Simulation summary

* tetragonal rubidium gadolinium tantalum oxide RbGdTa2O7 (P4/mmm): PBE+U a-axis lattice constant 3.892 angstrom, unit cell dimension c 11.28 angstrom
* rhombohedral Ag6SiCrO8 (R3): PET-OMat-S (machine-learned potential) (remark: without LO-TO splitting) maximum zone-center phonon frequency (no LO-TO splitting) 880 cm-1
* rhombohedral Cd4S2SeTe (R3m), biaxial ε_∥ = +2%, (0001) plane: PW91 (remark: doubtful: the gap is so narrow that the bands may be crossed or inverted) calculated band gap 0.13 eV
* hexagonal intermetallic TlNa2 (P6/mmm): PBE average volume per atom 29.6 Å3/atom; vs measured: TlNa2 (C2221): volume = 30.14 Å³/atom (diffraction)
* cubic sodium rubidium fluoride Na3RbF4 (Pm-3m): SevenNet-0 (machine-learned potential) Hill-averaged shear modulus G_H 20.67 GPa, E_Hill 52.31 GPa, maximum zone-centre phonon frequency ω_max of the modelled cell 372.4 cm-1, energy difference ΔE with respect to the Cmmm ordered configuration 56.59 meV atom⁻¹
* monoclinic hafnium zirconium bromide HfZrBr8 (P2): PBE calculated smallest direct gap 2.829 eV
* hexagonal Cd3B2Si3C2 (P-6m2): PBE average volume per atom 14.7 Å3/atom
* Sn2S3Se (P3m1): MACE-MPA-0+D3(BJ) (machine-learned potential) compression modulus 38 GPa
* tetragonal strontium lead titanium oxide SrPbTi2O6 (I4mm): mBJ calculated smallest direct gap 2.898 eV
* CdIn4As4Se (R3m): PBE ΔE_f -0.31 eV atom⁻¹
* monoclinic AlGaHfMoO8 (Cm), biaxial ε_∥ = +2.4%, (010) plane: GLLB-SC (remark: doubtful) m_e* 2.11 m_e
* hexagonal yttrium indium gallium oxide Y2InGaO6 (P-6m2), uniaxially strained by +2% along [1-100]: PBEsol directional harmonic mean hole mass ⟨1/m_h*⟩⁻¹ 1.128 m_e, E(ε) − E(0) 2.360 meV atom⁻¹, uniaxial stress (tension positive) 2.983 GPa